First-principles data

We ran PBEsol on the strontium calcium hafnium oxide SrCaHf2O6 [No. 123] and found that its D_calc is 7.074 g/cm^3, its average distance from each atom to its closest neighbor is 2.211 Å, its lattice parameter a is 5.777 Å, its c-axis lattice parameter is 4.084 Å and its mean Hf-site bond distance (CN = 6) is 2.042 Å.
When In2GaNAs2 [No. 156] is calculated with PBE, the D_calc is 5.623 g/cm^3, the average distance from each atom to its closest neighbor is 2.323 Å, the lattice parameter a is 3.992 Å, the c-axis lattice parameter is 9.911 Å and the mean N-site bond distance (CN = 4) is 2.272 Å.
When ordered CdSe0.5S0.5 [No. 46] is calculated with PBE, the D_calc is 4.996 g/cm^3, the average distance from each atom to its closest neighbor is 2.601 Å, the lattice parameter a is 8.577 Å, the lattice parameter b is 8.582 Å and the c-axis lattice parameter is 12.13 Å.
When GeScInSe4 [No. 119] is calculated with PBEsol, the D_calc is 5.553 g/cm^3, the average distance from each atom to its closest neighbor is 2.694 Å, the lattice parameter a is 5.474 Å, the c-axis lattice parameter is 10.94 Å and the mean Sc-site bond distance (CN = 6) is 2.720 Å.
When the indium aluminum oxide InAlO3 [No. 12] is calculated with PBEsol, the D_calc is 5.779 g/cm^3, the average distance from each atom to its closest neighbor is 1.927 Å, the lattice parameter a is 11.20 Å, the lattice parameter b is 3.055 Å, the c-axis lattice parameter is 6.572 Å and the interaxial angle β in the conventional cell is 104.2 °.
We ran PBE on tungstic oxide (WO3) [No. 221] and found that its D_calc is 6.829 g/cm^3, its average distance from each atom to its closest neighbor is 1.917 Å, its lattice parameter a is 3.834 Å and its mean W-site bond distance (CN = 6) is 1.917 Å. When it is measured, a = 3.772 Å (powder). When WO3 (P21/c) is measured, the density is 7.16 g/cm³ (crystalline, approximate).
When Mg2SnS3 [P-3m1] is calculated with PBEsol, the D_calc is 3.709 g/cm^3, the average distance from each atom to its closest neighbor is 2.659 Å, the lattice parameter a is 3.788 Å, the c-axis lattice parameter is 9.492 Å and the mean Mg-site bond distance (CN = 6) is 2.625 Å.
When the indium aluminum antimonide In2AlSb3 [No. 156] is calculated with PBE, the D_calc is 5.013 g/cm^3, the average distance from each atom to its closest neighbor is 2.787 Å, the lattice parameter a is 4.594 Å, the c-axis lattice parameter is 22.54 Å and the mean In-site bond distance (CN = 4) is 2.846 Å.
We ran PBE on Ba2SnPbO6 [P4/mmm] and found that its D_calc is 7.461 g/cm^3, its average distance from each atom to its closest neighbor is 2.281 Å, its lattice parameter a is 6.030 Å, its c-axis lattice parameter is 4.264 Å and its mean Sn-site bond distance (CN = 6) is 2.095 Å.
We ran PBE on zirconium(IV) silicate (ZrSiO4) [No. 5] and found that its D_calc is 2.477 g/cm^3, its average distance from each atom to its closest neighbor is 1.765 Å, its lattice parameter a is 9.233 Å, its lattice parameter b is 5.368 Å, its c-axis lattice parameter is 9.922 Å and its interaxial angle β in the conventional cell is 92.06 °. When ZrSiO4 (zircon (high), I41/amd) is measured, the density is 4.68 g/cm³.
We ran PBEsol on Zr4S5TeSe2 [Cm] and found that its D_calc is 4.684 g/cm^3, its average distance from each atom to its closest neighbor is 2.593 Å, its lattice parameter a is 12.62 Å, its lattice parameter b is 7.526 Å, its c-axis lattice parameter is 7.321 Å and its interaxial angle β in the conventional cell is 124.2 °.
When the platinum palladium silicide PtPdSi [No. 216] is calculated with PBE, the D_calc is 11.57 g/cm^3, the average distance from each atom to its closest neighbor is 2.486 Å, the lattice parameter a is 5.741 Å and the mean Pd-site bond distance (CN = 4) is 2.486 Å.
When Hf3SiO8 [No. 148] is calculated with PBEsol, the D_calc is 9.389 g/cm^3, the average distance from each atom to its closest neighbor is 1.895 Å, the lattice parameter a is 6.884 Å, the c-axis lattice parameter is 8.941 Å and the mean Hf-site bond distance (CN = 6) is 2.116 Å.
When Zr2CN [No. 12] is calculated with r²SCAN, the D_calc is 6.878 g/cm^3, the average distance from each atom to its closest neighbor is 2.309 Å, the lattice parameter a is 10.91 Å, the lattice parameter b is 3.290 Å, the c-axis lattice parameter is 5.696 Å and the interaxial angle β in the conventional cell is 100.0 °.
When K2AgCoF6 [Fm-3m] (-0.5% biaxial strain in the (001) plane) is calculated with PBE, the D_calc is 3.821 g/cm^3.
When cubic Laves phase ScIr2 is calculated with PBEsol, the D_calc is 14.52 g/cm^3, the average distance from each atom to its closest neighbor is 2.738 Å, the lattice parameter a is 7.324 Å and the mean Ir-site bond distance (CN = 6) is 2.589 Å. In experiments on it, a = 7.348 Å (C15).
We ran r²SCAN on the thorium copper germanide ThCu2Ge2 [No. 129] and found that its D_calc is 9.534 g/cm^3, its average distance from each atom to its closest neighbor is 2.577 Å, its lattice parameter a is 4.221 Å, its c-axis lattice parameter is 9.864 Å and its average distance from the Ge site to its first coordination shell is 2.456 Å.
We ran PBEsol on ZrSi4C5 [No. 82] and found that its D_calc is 3.855 g/cm^3, its average distance from each atom to its closest neighbor is 1.917 Å, its lattice parameter a is 7.073 Å, its c-axis lattice parameter is 4.540 Å and its mean Zr-site bond distance (CN = 4) is 2.161 Å.
We ran PBEsol on B2NSb [No. 160] and found that its D_calc is 5.531 g/cm^3, its average distance from each atom to its closest neighbor is 1.774 Å, its lattice parameter a is 3.195 Å, its c-axis lattice parameter is 16.03 Å and its mean Sb-site bond distance (CN = 4) is 2.174 Å.
We ran PBE on AuCuNiSn [Pmn21] and found that its D_calc is 11.66 g/cm^3, its average distance from each atom to its closest neighbor is 2.698 Å, its lattice parameter a is 4.434 Å, its lattice parameter b is 4.760 Å, its c-axis lattice parameter is 5.910 Å and its mean Au-site bond distance (CN = 12) is 2.823 Å.
When KSbO2 [No. 166] is calculated with PBE, the D_calc is 4.694 g/cm^3, the average distance from each atom to its closest neighbor is 2.492 Å, the lattice parameter a is 3.545 Å, the c-axis lattice parameter is 18.81 Å and the mean Sb-site bond distance (CN = 6) is 2.393 Å.
When NaCl-type aluminium arsenide (ε_biax = -3% in the (001) plane) is calculated with PBEsol, the D_calc is 4.887 g/cm^3, the average distance from each atom to its closest neighbor is 2.547 Å, the minimum distance from As to its nearest neighbors is 2.547 Å, the longest As bond length in the first coordination shell is 2.669 Å and the strain perpendicular to the (001) plane is 1.653 %. In experiments on unstrained AlAs (F-43m), the density is 3.73 g/cm³ (300 K).
When strontium zirconium oxide (SrZrO3) [No. 160] is calculated with PBEsol, the D_calc is 5.312 g/cm^3, the average distance from each atom to its closest neighbor is 2.162 Å, the lattice parameter a is 5.835 Å, the c-axis lattice parameter is 7.216 Å and the mean Zr-site bond distance (CN = 6) is 2.074 Å. In experiments on SrZrO3 (Pnma), the density is 5.48 g/cm³.
We ran PBEsol on AgBSi [No. 194] and found that its D_calc is 5.918 g/cm^3, its average distance from each atom to its closest neighbor is 2.263 Å, its lattice parameter a is 3.430 Å, its c-axis lattice parameter is 8.082 Å and its mean Si-site bond distance (CN = 3) is 1.980 Å.